DFT results

When Cr2WMoN4 (space group P3m1) (P3m1 order with 9% unlike pairs) is calculated with GGA-PBE, the calculated bandgap energy is 0.00 eV.
We ran HSE06@PBE on SnSi5C6 (space group P3m1) (at 6 GPa) and found that its calculated bandgap energy is 1.49 eV.
We ran HSE on Pb5STe4 (space group I4/mmm) and found that its calculated bandgap energy is 0.71 eV.
We ran GGA-PBE on InScN2 (space group P3m1) and found that its calculated bandgap energy is 1.49 eV.
When ZnHgSSe (space group R3m) is calculated with PW91, the calculated bandgap energy is 0.37 eV.
We ran GGA-PBE on an isolated sheet of TaS2 (+0.75% biaxial strain in its plane) and found that its calculated bandgap energy is 0.00 eV.
When GaSc3N4 (space group Pmm2) (at 2 GPa) is calculated with HSE, the calculated bandgap energy is 2.23 eV.
We ran HSE06@PBE on w-BN and found that its calculated bandgap energy is 6.58 eV. In the lab, BN (hexagonal (α-BN), P63/mmc) shows a band gap of 6.0 eV (approximate).
We ran HSE06+D3(BJ) on wurtzite AlN (space group P63mc) and found that its calculated bandgap energy is 5.56 eV. Experiment gives it a band gap of 6.2 eV (2H, 300 K).
We ran PBE0 on GeBi2SeTe3 (space group Imm2) and found that its calculated bandgap energy is 0.58 eV.
When Rb2AgSbBr6 (space group Fm-3m) is calculated with LAK, the calculated bandgap energy is 1.28 eV.
When Sc2TaNbRu4Si4 (space group Pm) (+3.38% shear strain between [001] and [100]) is calculated with SCAN, the calculated bandgap energy is 0.00 eV.
When MgGeSSe (space group R3m) is calculated with HSE06@PBE, the calculated bandgap energy is 1.49 eV.
We ran HSE on Ba2ZrTiO6 (space group P4/mmm) and found that its calculated bandgap energy is 3.18 eV. When Ba2ZrTiO6 (alloy, Pm-3m) is measured, the band gap is 3.3 eV (diffuse reflectance).
When PbCdSSe (space group R3m) (-1% uniaxial strain along [0001]) is calculated with revTPSS, the calculated bandgap energy is 0.77 eV.
When La2Co3 (space group Cmce) is calculated with LDA, the calculated bandgap energy is 0.00 eV.
When an isolated sheet of SnZn3S2Se2 is calculated with GGA-PBE, the calculated bandgap energy is 0.69 eV.
We ran HSE on trigonal Ge2Sb2Te5 and found that its calculated bandgap energy is 0.43 eV. In experiments on it, the optical gap is 0.5 eV (hexagonal).
We ran LDA on TiSi3O8 (space group Cmmm) (-1.6% biaxial strain in the (100) plane) and found that its calculated bandgap energy is 1.75 eV.
We ran PBE+D3(BJ) on CdAs2 (space group I4_122) and found that its calculated bandgap energy is 0.25 eV. Experimentally, it has a band gap of 1.0 eV (tetragonal).
We ran HSE on La4Ti3O12 (space group R-3) and found that its calculated bandgap energy is 4.47 eV. Experimentally, it has a band gap of 3.9 eV (powder, diffuse reflectance).
We ran LDA on spinel V3O4 and found that its calculated bandgap energy is 0.00 eV.
When an isolated sheet of C (+1.5% biaxial strain in its plane) is calculated with GGA-PBEsol, the calculated bandgap energy is 0.00 eV.
We ran GGA-PBE on RuFe3C4 (space group R3) and found that its calculated bandgap energy is 0.22 eV.